DFT results

Task: estimate the GFN1-xTB (tight binding) result for B1 GaN.
Answer: volume 11.0 Å³/atom
In the lab, GaN (P63mc) shows a volume of 11.52 Å³/atom (diffraction).

Task: estimate the LDA+U result for anatase TiO₂.
Answer: theoretical smallest direct gap 2.769 eV
Experimentally, TiO2 (I41/amd) has a smallest direct gap of 3.5 eV (anatase).

Task: estimate the PET-MAD-S 1.6 (machine-learned potential) result for ordered Sn₀.₁₂₅Si₀.₈₇₅ in P-4m2 (biaxial ε∥ = +1.2%, (001) plane).
Answer: energy relative to the unstrained cell 2.561 meV/atom and mean in-plane stress, positive in tension 1.552 GPa

Q: What does PET-OMat-S (machine-learned potential) give for Cd₄BeSeTe₄ in Imm2 (remark: without LO-TO splitting)?
A: The highest zone-center phonon frequency is 409 cm-1.